{"formula": "K3Mg2F7", "sg": "I4/mmm", "case": "-2% biaxial strain in the (001) plane", "xc": "r2SCAN0", "calculated smallest direct gap [eV]": 10.65}
{"formula": "HgN2", "sg": "C2/m", "case": "at 1 GPa", "xc": "TASK", "calculated smallest direct gap [eV]": 0.769}
{"formula": "Ca4NiO6", "sg": "R-3c", "xc": "DFT-LDA", "calculated smallest direct gap [eV]": 1.200}
{"formula": "CdC2N2S2", "sg": "C2/c", "case": "on the lattice of CaC2N2S2", "xc": "B3LYP", "calculated smallest direct gap [eV]": 3.030}
{"formula": "HfSSe", "sg": "C2/m", "case": "at 1.5 GPa", "xc": "B1WC", "calculated smallest direct gap [eV]": 1.445}
{"formula": "C4H10N2S4", "sg": "P21/c", "case": "at 2 GPa", "xc": "PBE0", "calculated smallest direct gap [eV]": 2.183}
{"formula": "Ca4SnSiO8", "sg": "Cmmm", "xc": "mBEEF", "calculated smallest direct gap [eV]": 4.353}
{"formula": "CAuClSe", "sg": "Cmcm", "case": "-1% biaxial strain in the (010) plane", "xc": "DFT-LDA", "calculated smallest direct gap [eV]": 1.922}
{"formula": "GaSCl", "sg": "Amm2", "case": "+1.5% biaxial strain in the (001) plane, other dimensions held", "xc": "SCAN+rVV10", "calculated smallest direct gap [eV]": 3.126}
{"formula": "InGa2TeSe2", "case": "sheet, +1% uniaxial strain in its plane, at right angles to a shortest lattice vector", "xc": "HSE06@PBE", "calculated smallest direct gap [eV]": 1.824}
{"formula": "C2H6Hg", "sg": "P21/c", "xc": "HSE06+D3(BJ)", "calculated smallest direct gap [eV]": 5.188}
{"formula": "ZnHg2S2Se", "sg": "Cmc21", "xc": "DFT-LDA", "remark": "doubtful: the gap is so narrow that the bands may be crossed or inverted", "calculated smallest direct gap [eV]": 0.080}
{"formula": "Cu3NbS4", "sg": "I-42m", "case": "on the lattice of Cu3NbSe4", "xc": "HSE06 hybrid DFT", "calculated smallest direct gap [eV]": 1.591}
{"formula": "Sc2GeS4", "sg": "C2/m", "xc": "HSE06 hybrid DFT", "calculated smallest direct gap [eV]": 1.823}
{"formula": "Ba2HfSe4", "sg": "P21/m", "xc": "DFT-LDA", "calculated smallest direct gap [eV]": 2.001}
{"formula": "C8H6F3NO", "sg": "P-1", "case": "at 3 GPa", "xc": "B3PW91", "calculated smallest direct gap [eV]": 4.560}
{"formula": "Ba6SnO8", "sg": "Fm-3m", "case": "+3% biaxial strain in the (001) plane", "xc": "SCAN0", "calculated smallest direct gap [eV]": 3.515}
{"formula": "NaCd2InSe4", "sg": "I-42m", "case": "on the lattice of AgCd2InSe4", "xc": "HSE06 hybrid DFT", "calculated smallest direct gap [eV]": 2.055}
{"formula": "CaSnCl4", "sg": "C2/m", "xc": "DD-RSH-CAM", "calculated smallest direct gap [eV]": 4.980}
{"formula": "AgSeO3", "sg": "P21/m", "xc": "HSE06 hybrid DFT", "calculated smallest direct gap [eV]": 1.999}
{"formula": "K2UO4", "sg": "Cmmm", "xc": "HSE06 hybrid DFT", "calculated smallest direct gap [eV]": 4.097}
{"formula": "C10H10Cl4N2Zn", "sg": "P21/c", "xc": "CAM-B3LYP", "calculated smallest direct gap [eV]": 6.373}
{"formula": "Sc2S2Te", "sg": "Immm", "xc": "GGA-PBEsol", "calculated smallest direct gap [eV]": 1.064}
{"formula": "K2PtI6", "sg": "P4/mnc", "expt.": "optical gap = 1.36 eV (powder)", "xc": "GGA-PBEsol", "calculated smallest direct gap [eV]": 0.851}